Calculated properties

| Crystal | Space group | System | measured | Theory | Result |
|---|---|---|---|---|---|
| CdMnSeTe | Cm, monoclinic | uniaxial strain ∥ [100]: -0.75% | - | SevenNet-l3i5 (machine-learned potential) | energy relative to the unstrained structure 0.168 meV/atom; uniaxial stress (tension positive) -0.237 GPa |
| intermetallic LiRhAl₂ | Fm-3m, cubic | - | volume 13.35 Å³/atom (diffraction) | DFT (PBE) | volume per atom 13.8 Å^3/atom |